Computed values

compound & space group & system & method & result & measured \\
\hline
AgHgAuS2 & P21/m & - & r2SCAN+rVV10 & calculated direct gap E_g^dir 0.68 eV & - \\
LiBa(CO3)F & P-6c2 & - & HSE06+D3 & calculated direct gap E_g^dir 6.30 eV; calculated density 4.17 g/cm3; formation energy ΔE_cp relative to the most competing phases 48 meV/atom & - \\
Cs2Rh2Cd4Br & P4/mmm, #123 & - & r2SCAN meta-GGA & ω_p,mid/ω_p,min 10.4 & - \\
LuHS & P-6m2, #187 & - & r2SCAN+D4 & effective mass of electrons 0.30 mₑ & - \\
SrCaP2O7 & C2, #5 & - & r2SCAN meta-GGA & calculated density 3.30 g/cm3; formation energy ΔE_cp relative to the most competing phases 39 meV/atom; cohesive energy 5.75 eV/atom & - \\
YZrSb & I4/mmm & - & PBEsol, at 300 K with vibrations & V(300 K) from PBEsol including phonons 24.56 Å^3/atom & - \\
molybdenum trioxide & P31m, #157 & - & r2SCAN meta-GGA & mean atomic volume 15 Å^3/atom & MoO3 (Pnma): volume = 12.68 Å³/atom (diffraction) \\
Ca4TiN4 & P-1, #2 & start: r²SCAN & G0W0@r2SCAN & minimum direct gap from r²SCAN-based G₀W₀ 2.75 eV; minimum direct gap minus fundamental gap from G0W0 on top of r2SCAN 0.14 eV & - \\
K2SnO3 & Cmc21 & - & r2SCAN meta-GGA & static ε_r 8 & - \\
NaBiO2 & C2/c, #15 & - & DFT (PBE) & heat of formation -1.4 eV/atom & - \\
Rb3SnP3S8 & Cmcm, #63 & - & r2SCAN with independent particles and HSE06's gap & ion-clamped dielectric constant within the independent-particle approximation (IPA) 4.92; variation of the optical absorption onset with polarisation 0.38 eV; theoretical maximum solar cell efficiency for a film 500 nm thick 9.6 %; absorption coefficient at 589 nm 0.00 per μm & - \\
zinc-blende lithium fluoride & F-43m, #216 & - & r2SCAN, of the electrons alone, at long wavelengths & birefringence δ 0.000; RI 1.355 & LiF (Fm-3m): refractive index = 1.394 \\
Na2AsS2Cl & Pc, #7 & - & rev-vdW-DF2 & heat of formation -1.1 eV/atom & - \\
RhPS & P213, #198 & - & r2SCAN+rVV10 & total magnetic moment per atom 0.0 μB/atom & - \\
Mg2BeP2 & P3m1, #156 & - & r2SCAN meta-GGA & heat of formation -0.6 eV/atom & - \\
aluminum arsenate & I41md, #109 & - & r2SCAN meta-GGA & electronic dielectric constant 3.88; lowest optical phonon frequency ω_opt(Γ) 177 cm^-1; frequency of the highest optical mode at the Γ point (LO–TO splitting included) 869 cm^-1; mean wavenumber of the polar vibrational modes 328 cm^-1 & - \\